DFT results

* Ni₂P₂Y (I4/mmm, No. 139): GGA-PBEsol a-axis length 3.829 angstrom, lattice parameter c 9.306 angstrom, calculated density 6.531 g/cm3, mean nearest-neighbour distance 2.385 angstrom; vs experimental value: a = 3.859, c = 9.332 Å (powder)
* β1-trinickel silicide, -0.8% [111] uniaxial strain: GGA-PBEsol softest optical mode frequency at q = 0 (negative if unstable) 208.8 cm⁻¹